Simulation summary

Q: What does DFT-r2SCAN give for Ti2VMoSi8 [C222] (+4.5% shear strain between [100] and [001])?
A: The density of states within about 0.4 eV of the Fermi energy is 0.346 states/eV per atom.

Task: estimate the DFT-PBE result for PtNi4CuAl6 [Pm] (+1% uniaxial strain along [010]).
Answer: density of states within about 0.4 eV of the Fermi energy 0.329 states/eV per atom

As measured, In0.5Ga0.5P (alloy, F-43m) has a band gap of 1.9 eV (295 K).
Task: estimate the DFT-PBEsol result for CuAu-ordered In0.5Ga0.5P.
Answer: calculated minimum direct band gap 0.893 eV

Q: What does DFT-PBEsol give for CdSTe4 [Pmn21]?
A: The lowest zone-center optical phonon frequency (negative if imaginary) is -61.70 cm^-1.

In experiments on K2WO4 (C2/m) at ambient pressure, the volume is 18.36 Å³/atom (diffraction).
Q: What does DFT-PBEsol give for K2WO4 [C2/m] (at p = 9 GPa)?
A: The V/N is 14.3 Å³/atom.

Task: estimate the EAM (force field) result for ZrAu4 [Pnma] (+1.12% [100]/[010] shear strain).
Answer: strain-induced change in total energy 0.141 meV/atom and τ 0.199 GPa

Task: estimate the DFT-PBEsol result for B4Sb3P [P-43m].
Answer: density 5.659 g/cm^3, nearest-neighbor distance averaged over all atoms 2.106 Å, unit-cell edge length a 5.052 Å and mean B-site bond distance (CN = 4) 2.192 Å

Task: estimate the DFT-r2SCAN result for KNaNb2O6 [R3m] (remark: doubtful).
Answer: harmonic mean of the directional hole effective masses 1.659 m₀

Q: What does DFT (LDA) give for ordered Sn0.5Ge0.5Te [R-3m] (biaxial ε∥ = +2.4%, (0001) plane)?
A: The lowest zone-center optical phonon frequency (negative if imaginary) is -64.74 cm^-1.

Q: What does TPSS give for O3-NaCoO2 [R-3m]?
A: The calculated band gap is 1.25 eV.

When CoAl3 (phase not stated) is measured, the formation enthalpy is -36.4 kcal/mol, or -0.395 eV/atom (298 K).
Task: estimate the PET-OMat-S (machine-learned potential) result for CoAl3 [P4/mmm].
Answer: formation enthalpy -0.21 eV per atom

Q: What does HSE06@PBE give for Pb2MgMoO6 [I4/m] (biaxial ε∥ = -3%, (001) plane)?
A: The calculated band gap is 2.78 eV.

Q: What does DFT-PBEsol give for PdPt [Fd-3m]?
A: The calculated band gap is 0.00 eV.

Q: What does EAM (force field) give for CoNiCu2 [Pmm2]?
A: The lowest zone-center optical phonon frequency (negative if imaginary) is 63.22 cm^-1.

Q: What does DFT-PBEsol give for LiLu2Pt [Fm-3m] (uniaxial [001] strain of +1.6%)?
A: The density of states within about 0.2 eV of the Fermi energy is 0.706 states/eV per atom, the ⟨vF⟩ is 3.159 10⁵ m/s, the strain-induced change in total energy is 1.425 meV/atom and the σ_uniaxial (tensile > 0) is 1.575 GPa.

Task: estimate the SevenNet-0 (machine-learned potential) result for Ba2TiNbO6 [P-3m1] (remark: without LO-TO splitting).
Answer: top zone-centre optical mode 599 cm^-1

Q: What does HSE06@PBE give for an isolated sheet of BiSbSe3 (remark: doubtful)?
A: The CBM depth below vacuum is 4.78 eV.

Q: What does DFT (LDA) give for ordered Hf0.5Zr0.5O2 [Pmmn]?
A: The unit-cell edge length a is 3.545 Å, the lattice constant b is 3.545 Å, the c is 10.19 Å, the density is 8.657 g/cm^3, the nearest-neighbor distance averaged over all atoms is 2.063 Å and the smallest first-neighbour distance of hafnium is 2.057 Å.

Q: What does DFT-PBE give for Ti3TaNb4Ru8 [P4mm] (biaxial ε∥ = +0.5%, (100) plane)?
A: The V/N is 15.5 Å³/atom.

Task: estimate the PBE+D3 result for ordered Si2.5Ge0.5C2 [Cm].
Answer: density of states within about 0.2 eV of the Fermi energy 0.105 states/eV per atom

Task: estimate the PET-OMat-S (machine-learned potential) result for Ti3Co2NiSi3 [Amm2] (+3% [100] uniaxial strain, lateral dimensions fixed).
Answer: strain-induced change in total energy 8.743 meV/atom and σ_uniaxial (tensile > 0) 7.082 GPa

Q: What does DFT-PBE give for LaFeAl2O6 [R32] (remark: not the ground state)?
A: The magnetic moment per atom is 0.50 μB/atom.

Q: What does MACE-MPA-0 (machine-learned potential) give for Pb6SnSe7 [I4/mmm]?
A: The stiffness matrix element C44 is 13.40 GPa, the ν (Hill average) is 0.290, the longitudinal sound velocity vl (polycrystalline) is 3.090 km s⁻¹, the polycrystalline transverse sound velocity is 1.682 km s⁻¹ and the Debye temperature from elastic wave velocities is 180.0 K.

Q: What does PW91 give for a sheet of Ge2MoCrTe6 (+0.5% uniaxial strain in its plane, at right angles to a shortest lattice vector)?
A: The magnetic moment per atom is 0.60 μB/atom.